Calculated properties

tetragonal MgAl2GeN4 in I-42m, No. 121
functional: HSE06
theoretical smallest direct gap: 4.73 eV
theoretical band gap in the presence of spin-orbit coupling: 4.72 eV
calculated density: 3.90 g/cm³
formation energy with respect to competing phases: 41 meV/atom

orthorhombic Sr2CaP4 in Fdd2, No. 43
functional: HSE06
theoretical smallest direct gap: 1.63 eV
theoretical band gap in the presence of spin-orbit coupling: 1.53 eV

tetragonal Al2BiAs in I-42d, No. 122
functional: HSE06+D3
theoretical smallest direct gap: 1.49 eV
calculated density: 5.42 g/cm³
formation energy with respect to competing phases: 64 meV/atom

double perovskite Ba2ScNbO6
functional: HSE06
theoretical smallest direct gap: 4.25 eV

monoclinic Cs3In2I7 in C2/m, No. 12
functional: r2SCANh
theoretical smallest direct gap: 2.65 eV
theoretical band gap in the presence of spin-orbit coupling: 2.49 eV
calculated density: 3.63 g/cm³
formation energy with respect to competing phases: 56 meV/atom

trigonal Pb2Bi2Te4S in P-3m1, No. 164
functional: HSE06+D3
theoretical smallest direct gap: 0.72 eV
theoretical band gap in the presence of spin-orbit coupling: 0.16 eV
calculated density: 8.24 g/cm³
formation energy with respect to competing phases: 9 meV/atom

rhombohedral Bi2Te2Se in R-3m, No. 166
functional: HSE06+D3
theoretical smallest direct gap: 0.39 eV
theoretical band gap in the presence of spin-orbit coupling: 0.35 eV
calculated density: 8.18 g/cm³
formation energy with respect to competing phases: -12 meV/atom
measured: band gap 0.29 eV (maximum of Bi2Te3-Bi2Se3 solid solutions, near this composition), band gap 0.28 eV (kawazulite, rhombohedral tetradymite-type, 295 K, infrared transmission), density 8.08 g/cm³ (kawazulite, calculated from X-ray cell)

orthorhombic Ca3PtAs2 in Pnma, No. 62
functional: HSE06
theoretical smallest direct gap: 0.43 eV
theoretical band gap in the presence of spin-orbit coupling: 0.42 eV

DyAlO3 in Pnma
functional: HSE06
remark: 4f levels left out
theoretical smallest direct gap: 7.45 eV

tetragonal Hg2GeSiP4 in I-4, No. 82
functional: HSE06
theoretical smallest direct gap: 1.50 eV
theoretical band gap in the presence of spin-orbit coupling: 1.49 eV

MgHg4Te5 in I-4
functional: HSE06
theoretical smallest direct gap: 0.58 eV
theoretical band gap in the presence of spin-orbit coupling: 0.29 eV
calculated density: 6.95 g/cm³
formation energy with respect to competing phases: 7 meV/atom

triclinic BaGa2GeSe6 in P1, No. 1
functional: HSE06
theoretical smallest direct gap: 2.88 eV
theoretical band gap in the presence of spin-orbit coupling: 2.69 eV
measured: BaGa2GeSe6 (R3): band gap 2.81 eV; BaGa2GeSe6 (trigonal, R3): band gap 2.22 eV

rhombohedral CdIn4As4Se in R3m, No. 160
functional: HSE06
theoretical smallest direct gap: 0.44 eV
theoretical band gap in the presence of spin-orbit coupling: 0.31 eV

triclinic InPO4·H2O in P-1, No. 2
functional: HSE06
theoretical smallest direct gap: 5.67 eV
theoretical band gap in the presence of spin-orbit coupling: 5.53 eV
calculated density: 4.01 g/cm³
formation energy with respect to competing phases: 2 meV/atom
measured: density 4.088 g/cm³ (triclinic, calculated from X-ray cell)

orthorhombic Ca5Sb2Te2 in Cmce, No. 64
functional: HSE06
theoretical smallest direct gap: 1.25 eV
theoretical band gap in the presence of spin-orbit coupling: 1.06 eV

monoclinic Pb7Bi4Se13 in C2/m, No. 12
functional: HSE06
theoretical smallest direct gap: 0.95 eV
theoretical band gap in the presence of spin-orbit coupling: 0.33 eV
measured: optical gap 0.23 eV (at an unstated temperature, by diffuse reflectance), band gap 0.23 eV (diffuse reflectance)

orthorhombic CuGeAsS in I212121, No. 24
functional: HSE06
theoretical smallest direct gap: 0.85 eV
theoretical band gap in the presence of spin-orbit coupling: 0.83 eV

SmScO3 in Pnma
functional: HSE06
remark: 4f levels left out
theoretical smallest direct gap: 6.23 eV
measured: SmScO3 (Pnma): band gap 5.55 eV (film, ellipsometry)

orthorhombic BaO3 in Aea2, No. 41
functional: HSE06
theoretical smallest direct gap: 4.29 eV
calculated density: 4.53 g/cm³
formation energy with respect to competing phases: 88 meV/atom

monoclinic Lu2GeO5 in C2/c, No. 15
functional: HSE06
theoretical smallest direct gap: 5.55 eV

orthorhombic CdVO3Cl in Pnma, No. 62
functional: HSE06
theoretical smallest direct gap: 4.21 eV

cubic ZrOS
functional: HSE06
theoretical smallest direct gap: 4.26 eV
theoretical band gap in the presence of spin-orbit coupling: 3.49 eV
calculated density: 4.99 g/cm³
formation energy with respect to competing phases: -21 meV/atom
measured: density 4.87 g/cm³ (cubic)

monoclinic BaFeTeO6 in C2, No. 5
functional: r2SCANh
theoretical smallest direct gap: 1.82 eV
theoretical band gap in the presence of spin-orbit coupling: 1.73 eV
calculated density: 5.22 g/cm³
formation energy with respect to competing phases: 16 meV/atom

tetragonal CuBe2GaTe4 in I-42m, No. 121
functional: HSE06
theoretical smallest direct gap: 2.31 eV
theoretical band gap in the presence of spin-orbit coupling: 1.37 eV

tetragonal Ba3Bi2O6 in I4/mmm, No. 139
functional: HSE06
theoretical smallest direct gap: 1.67 eV

triclinic Y4Al4O11 in P1, No. 1
functional: HSE06
theoretical smallest direct gap: 3.01 eV

monoclinic BaSrSiS4 in P21/m, No. 11
functional: HSE06
theoretical smallest direct gap: 4.04 eV
theoretical band gap in the presence of spin-orbit coupling: 3.92 eV

orthorhombic Ti4SnO10 in Cmmm, No. 65
functional: HSE06
theoretical smallest direct gap: 3.52 eV

orthorhombic Sr2PO3N in Pnma, No. 62
functional: r2SCAN
theoretical smallest direct gap: 4.45 eV

orthorhombic KGe3As3 in Pnma, No. 62
functional: HSEsol
theoretical smallest direct gap: 1.47 eV
calculated density: 4.42 g/cm³
formation energy with respect to competing phases: 11 meV/atom

tetragonal ordered Sr0.5Ca0.5F2 in P4/mmm, No. 123
functional: HSE06
theoretical smallest direct gap: 9.16 eV

orthorhombic In2AlN3 in Cmc21, No. 36
functional: HSE06
theoretical smallest direct gap: 2.10 eV
theoretical band gap in the presence of spin-orbit coupling: 2.10 eV